1. W (110), bare, reaction HfCp(NMe2)3 → C11H22HfN3* + H* (by C-H scission; HfCp(NMe2)3 = (cyclopentadienyl)tris(dimethylamido)hafnium), 1.13 nm² of surface per supercell: optB88-vdW//r²SCAN+rVV10 (remark: r2SCAN+rVV10 missed its lab check on barriers; crowded by its periodic images) saddle-point energy relative to the isolated reactants -2.52 eV
2. aqueous conversion of [Zn(C6H5N3)(H2O)5]²⁺ (octahedral, singlet, ligand bound by 1 ring N, protonated at ring N) to [Zn(C6H5N3)(H2O)4]²⁺ (trigonal bipyramidal, singlet, ligand bound by 1 ring N, protonated at ring N), balanced by liquid water; ligand, in any protonation state: benzotriazole: PBE0-D3(BJ)/SMD//B3LYP-D4 with no outer waters (remark: not checked against measurements) Gibbs energy change under standard-state conditions at 25 °C 7.0 kJ/mol
3. bare Cu(111), MoO2Cl2 adsorbed on a full inhibitor layer of butanethiol (bound by BuSH → C4H9S* + ½ H2; 6.1 per nm²), less one molecule per cell,, 1.48 nm² cell: transition-state theory on rev-vdW-DF2//r²SCAN+rVV10 (remark: not checked against measurements; the inhibitors move aside, over an unknown barrier; with estimated vibrations) Arrhenius E$_{a}$ for molecular desorption at 400 °C 0.66 eV, log10(k$_{des}$/s⁻¹) for molecular desorption at 250 °C 10.3, log10(k$_{des}$/s⁻¹) for molecular desorption at 400 °C 11.7, log10(k$_{des}$/s⁻¹) for molecular desorption at 550 °C 12.6
4. hexagonal close-packed Ru, migration of the ruthenium vacancy, path: a nearest-neighbour hop in the basal plane: DFT-PBEsol (remark: this method missed its lab check) E$_{m}$(ΔV/V$_{0}$ = -1.5%, hydrostatic strain) 2.527 eV, E$_{m}$(ΔV/V$_{0}$ = +1.5%, hydrostatic strain) 2.349 eV, hopping barrier for (001) biaxial strain of -2% 2.557 eV, hopping barrier for (001) biaxial strain of +2% 2.268 eV, lowest migration barrier over all orientations with uniaxial stress along [100] giving -1% strain 2.401 eV, lowest migration barrier over all orientations with uniaxial stress along [100] giving +1% strain 2.376 eV
5. Zn and Zr co-doped wurtzite GaN (8.33% and 8.33% of cation sites, respectively), (0001) film, 0% biaxial strain, one Ga$_{40}$Zn$_{4}$Zr$_{4}$N$_{48}$ SQS, single-domain: DFT-PBEsol (remark: not checked against measurements) elastic modulus C11 309 GPa, elastic modulus C12 131 GPa, elastic modulus C13 103 GPa, elastic modulus C33 316 GPa, elastic modulus C44 79 GPa
6. amorphous In-Ga-Zn oxide (In:Ga:Zn = 5:1:3), Zn atom (bonded to 4 O at 1.97 to 2.06 Å), defect-free, quenched sample 3: r²SCAN with semicore states (remark: such values missed their lab check; a learned potential made the glass) ⁶⁷Zn quadrupole coupling C_Q (eQV_zz/h) 10.6 MHz
7. m-ZrO$_{2}$ (space group P21/c) with substitutional Al at 6.25% of cation sites and F at 3.12% of anion sites, stress-free, Zr$_{30}$Al$_{2}$O$_{62}$F$_{2}$ SQS supercell, one configuration: DFT (r2SCAN) mean static k value at fixed strain 20.1, lowest principal low-frequency permittivity at constant strain, electronic plus ionic 16.4, intermediate principal clamped static permittivity ε^S 21.1, highest principal static relative permittivity at constant strain 22.7
8. gas-phase reaction SiI3N(CH3)2 → SiI3NCH3 + CH3: a collision-limit estimate on r²SCAN-D4//PBE0-D3(BJ) with Lindemann falloff (remark: not checked against measurements; a structure keeps a stray imaginary mode) log10 of an upper bound on the rate constant in s⁻¹ at 300 °C, in 100 Pa of N$_{2}$ -9.3
9. Ga$_{2}$O$_{3}$ with an amorphous structure, O atom (bonded to 3 Ga at 1.82 to 2.05 Å), melt-quench model no. 4, without defects: HSE06 on r²SCAN geometries (remark: such values missed their lab check; a learned potential made the glass) ¹⁷O quadrupolar coupling constant C_Q 6.47 MHz
10. S substituting for Al at the Al$_{3}$Sc(111)/N-terminated TiN(111) coincidence interface, area per solute 0.87 nm², supercell with 1:4 surface cells, rotation angle 0°, in-plane strains in TiN of -3.4% and -3.4%: DFT (r2SCAN) (remark: not checked against measurements; an idealized interface, with no sites tried inside the TiN) energy change on moving the solute from a substitutional site in bulk Al$_{3}$Sc to the most stable segregation site -0.52 eV
11. monoclinic InGaZnO$_{4}$ [P2/m], $\mathrm{Co_{Ga}}$ center, Ga and Zn ordered in rows, charge 0, spin 2, about Cs symmetry, nucleus: In with 6 O at 2.16 to 2.24 Å, 3.66 Å from the atom with the most spin: PBEsol on HSE06 geometries NQCC of ¹¹⁵In 185 MHz, net spin within the atom's Voronoi cell 0.001 electrons
12. amorphous HfO2 with 6.7 OH per nm², reaction SiH4 → SiH3* + H*, 1.19 nm² cell: r²SCAN+rVV10 (remark: one patch of a glass that a learned potential made; other bonds change too) Si–O bond length of the newly formed bond in the product 1.63 Å, H–Hf bond length of the newly formed bond in the product 1.94 Å
13. free-standing (112) slab of tetragonal (P42/nmc) ZrO$_{2}$ with 8 cation layers, indexing cell 3.6 Å × 3.6 Å × 5.2 Å, NH$_{3}$ uptake of 3 per 37 Å² per side: PBEsol on r²SCAN+rVV10 geometries (remark: not checked against measurements; it may have no barrier to the lower form; only metastable) surface energy γ (mean of both faces, relative to the crystal and free NH3 at 0 K) 0.30 J/m2, excess energy over the bulk monoclinic (P21/c) polymorph and free NH$_{3}$ molecules at 0 K 164.1 meV per cation, ΔE$_{ads}$ per NH$_{3}$ vs. the bare slab (exothermic if negative) -0.996 eV
14. H-covered Ge(111) surface, apart from the reacting sites, reaction Br* + H* → HBr(g) (recombinative desorption) at two neighbouring top atoms (Ge-Br and Ge-H), slab model with a 1.25 nm² lateral cell: RPBE//r²SCAN+rVV10 (remark: not checked against measurements) reaction energy to the separated products 1.80 eV
15. Hf silicate Hf-O scission by HF$_{2}$⁻ (Hf(OH)$_{3}$-OSi(OH)$_{3}$ cluster, aqueous phase), microsolvated by 3 extra waters, 1 mol/L etchant, metal binds the entering ligand first: LC-ωPBE-D3(BJ)/SMD//B3LYP-D4 (remark: this method missed its lab check; rough, as its top isn't a saddle; the metal has fewer neighbors than in many solids, so may react far more easily than its film; the metal may hold too few waters; ωB97M-V's barriers on metals are below measured ones; forms with a further bridge, which can be much lower, were left out) Gibbs free energy of activation ΔG‡ at 25 °C for the greatest climb from the reactants or any previously reached minimum 59.0 kJ/mol, log10 k (Eyring, per bond, k in s⁻¹, 25 °C, 1 M etchant) 2.5
16. cubic AlSb [F$\bar{4}$3m], $\mathrm{Sn_{Al}}$ center, +1 charge state, 1 × 10²⁰ defects per cm³, excluding phonon scattering by free carriers: HSE06 (partly with r²SCAN force constants) + T-matrix and Boltzmann transport (remark: the same calculation in r2SCAN missed its lab check on dopants that give free carriers) κ$_{L}$ (300 K, defect mass perturbation only) 36.9 W m-1 K-1
17. reaction Al(acac)(CH3)* → Al(acac)* + CH3* on Al-terminated θ-CuAl2(001) precovered with 10.9 O per nm², 1.46 nm² cell, acac: acetylacetonate: optB88-vdW//rev-vdW-DF2 (remark: the same calculation in rev-vdW-DF2 missed its lab check on clean surfaces' barriers; the surface itself rearranges; the layer rearranges into a lower form than its reference; the layer has a lower arrangement that the search missed; the barrier may be too high, as the path starts above the reactants' lowest state; counts from the reactant's rearranged layer; the top may be too high, as its layer is in a higher form than the reactant's; may include a further rebuilding of the surface; the path may rise further; only an estimate, as no saddle converged) forward activation barrier from the adsorbed reactant 1.98 eV
18. amorphous indium-gallium oxide (3:1 In:Ga), O atom (bonded to 4 In; 2.75 Å from the defect) at an O vacancy (charge +2; the missing O was bonded to 4 In; nearest metals In at 2.4 Å, In at 2.5 Å, In at 2.6 Å, In at 3.1 Å and In at 3.2 Å): LAK on r²SCAN geometries (remark: such values missed their lab check; a learned potential made the glass; includes a lasting rearrangement of the glass) ¹⁷O quadrupolar coupling constant C_Q 3.22 MHz
19. CH$_{2}$CO on Rh(211): optB88-vdW//rev-vdW-DF2 (remark: the same calculation in rev-vdW-DF2 missed its lab check) adsorption energy E$_{ads}$ (negative = bound) -1.99 eV, E$_{f}$ [CH$_{4}$(g)/H$_{2}$O(g)/H$_{2}$(g) reference] 1.79 eV
20. Si(001) surface with a 2×1 surface unit cell and Cl termination, reaction Sn (second layer) + Si (top layer) → Sn (top layer) + Si (second layer) (direct exchange between the top two layers; the two bonded atoms swap places directly, with no adatom or vacancy to help), slab model with a 2.36 nm² lateral cell: transition-state theory on rev-vdW-DF2//r²SCAN+rVV10 (remark: not checked against measurements) log10 of the rate constant in s⁻¹ at 400 °C -6.4, log10 of the rate constant in s⁻¹ at 600 °C -1.8, log10 of the rate constant in s⁻¹ at 800 °C 1.0, log10 of the rate constant in s⁻¹ at 1000 °C 2.9
21. amorphous silicon oxyfluoride (SiOF) whose F atomic fraction is 7% (represented by Si$_{36}$F$_{8}$O$_{68}$), one Ar atom: r²SCAN on r²SCAN+rVV10 geometries (remark: not checked against measurements; the glass is a bond-switching model) overall permeation barrier along the optimal minimum-energy path (MEP) through the glass, referenced to the isolated gas species (5-cell median) 0.88 eV, energy barrier for diffusion along the easiest path through the glass (highest point minus lowest-energy site, median of 5 supercells) 0.93 eV
22. a-SiO$_{2}$ with an OH site density of 4.1 sites/nm², reaction O-[C3H9Si]* + Mo(NtBu)2(NMe2)2 → O-Mo(NtBu)2(NMe2)* + [C3H9Si]NMe2 (Mo(NtBu)2(NMe2)2 = bis(tert-butylimido)bis(dimethylamido)molybdenum) at a full inhibitor layer of (dimethylamino)trimethylsilane (bound by SiMe3(NMe2) + H* → SiC3H9* + C2H7N; 2.8 per nm²), less one molecule per cell,, 1.45 nm² of surface per supercell: rev-vdW-DF2//r²SCAN+rVV10 (remark: not checked against measurements; an unconfirmed saddle; one patch of a glass that a learned potential made; the slab has a lower form) saddle-point energy relative to the isolated reactants 1.61 eV, activation energy from the adsorbed state 2.26 eV
23. H/Si(100)-(2×1) at one H per dimer atom, reaction hexyne → C6H10* (in which the surface's Si-Si bond parts; hexyne = 3-hexyne), 10 Pa gas pressure, 1.18 nm² cell: transition-state theory on ωB97M-V//r²SCAN+rVV10 (remark: r2SCAN+rVV10 missed its lab check on sticking probabilities; with estimated vibrations) log10 of the net rate per site in s⁻¹ at 150 °C, ignoring competing reactions -21.6, log10 of the net rate per site in s⁻¹ at 250 °C, ignoring competing reactions -17.7, log10 of the net rate per site in s⁻¹ at 350 °C, ignoring competing reactions -14.9, log10 of the net rate per site in s⁻¹ at 450 °C, ignoring competing reactions -13.0
24. IrSi [Pnma], (110) surface, outer planes as cut: Si/Ir2/Si/Si at depths of 0.0/0.5/1.0/1.4 Å, axes: 5.6 × 3.3 × 6.3 Å: rev-vdW-DF2 (remark: not checked against measurements) work function Φ 5.05 eV [measured: IrSi (Pnma): work function 5.08 eV (photoemission in UHV)]
25. wurtzite GaN [P6$_{3}$mc], ($\mathrm{S_{N}}$ + $\mathrm{V_{N}}$) complex, charge 0, atom: S with 4 Ga at 2.26 to 2.40 Å, part of the defect: PBEsol ΔSCF on r²SCAN geometries (remark: such values missed their lab check, which had only other elements) S 2p XPS chemical shift vs. S on the N site (q = +1) -0.47 eV
26. reaction Ru(chd)(CO)3(g) + SiH3CH3(g) → RuSi(s) + chd(g) + 1/6 C6H6(g) + 3 CO(g) + 5/2 H2(g), chd: 1,3-cyclohexadiene: optB88-vdW//rev-vdW-DF2 (remark: this method missed its lab check, putting depositions too far uphill) ΔE$_{el}$ for the reaction 2.36 eV, Gibbs free energy change at 200 °C for gaseous reactants and products each at 1 bar -0.93 eV, Gibbs free energy change at 300 °C for gaseous reactants and products each at 1 bar -1.53 eV, Gibbs free energy change at 400 °C for gaseous reactants and products each at 1 bar -2.13 eV
27. the gas-phase reaction MoOF4 + Si(CH3)(OSiH3)3 → Mo(OSi(OSiH3)3)(CH3)F4, second reactant: a molecular model of a methyl; surface modeled: a low-k organosilicate: ωB97X-D3(BJ) Mo Hirshfeld charge (product) 1.04 e, Hirshfeld (stockholder) charge on the silicon atom at the site of reaction in the product 0.61 e
28. 4H-SiC, $\mathrm{Fe_{Si}}$ center, 4H polytype, charge -2, spin 2, on the hexagonal site of Si, about Cs symmetry, nucleus: Si with 4 C at 1.82 to 1.91 Å, 3.07 Å from the atom with the most spin, mean of 2 alike, the higher in isotropic coupling's size of 2 such: r²SCAN on HSE06 geometries (remark: sensitive to the k-mesh) net spin within the atom's Voronoi cell 0.013 electrons
29. silicon-rich hydrogenated amorphous silicon nitride (SiN:H) with 13% H (modelled as Si52N56H16), reaction Si-N + H2O → Si-OH + H-N of one molecule with one Si-N bond, at one 1.71 Å bond picked as typical, with the attacked Si bonded to 4 N, and the leaving N to 3 Si at angles of 105° and 117° to the bond: r²SCAN on r²SCAN+rVV10 geometries (remark: the same calculation in r2SCAN+rVV10 missed its lab check on reaction energies; the glass is a bond-switching model; other bonds change too; the attacked bond doesn't fully break) ΔE$_{rxn}$ (vs. free molecule + empty glass, negative = favourable) 0.46 eV
30. Na–Si pair (neutral atoms, isolated), lowest-lying state found, rV(r)/(Z_1Z_2) in atomic units: scalar-relativistic r²SCAN (remark: not checked against measurements) screening function φ(0.35 Å) 0.162, screening function φ(0.4 Å) 0.133, screening function φ(0.45 Å) 0.113, screening function φ(0.5 Å) 0.0984, screening function φ(0.6 Å) 0.0740, screening function φ(0.7 Å) 0.0502
31. polar orthorhombic HfO$_{2}$ (space group 29) with cation-site Mg at 3.12% and compensating O vacancies on 1.56% of the O sublattice, (001) layer, -1% biaxial strain, one quasi-random Hf$_{31}$MgO$_{63}$ structure, lowest polarization-inversion path found with no constraint on the path, 32 formula units: r²SCAN+rVV10 (remark: not checked against measurements; the path passes a structure below both polar states) polarization switching barrier 32.3 meV per formula unit
32. single Al self-adatom on Al(111) under 1.5% biaxial tension: transition-state theory on PBEsol with r²SCAN+rVV10's prefactor (remark: not checked against measurements; only a scale, as the barrier is under 3 kT) single-path hopping rate in the most favourable direction at 25 °C 8.3e+11 s⁻¹, single-path hopping rate in the most favourable direction at 100 °C 1.1e+12 s⁻¹, single-path hopping rate in the most favourable direction at 250 °C 1.6e+12 s⁻¹, single-path hopping rate in the most favourable direction at 400 °C 1.9e+12 s⁻¹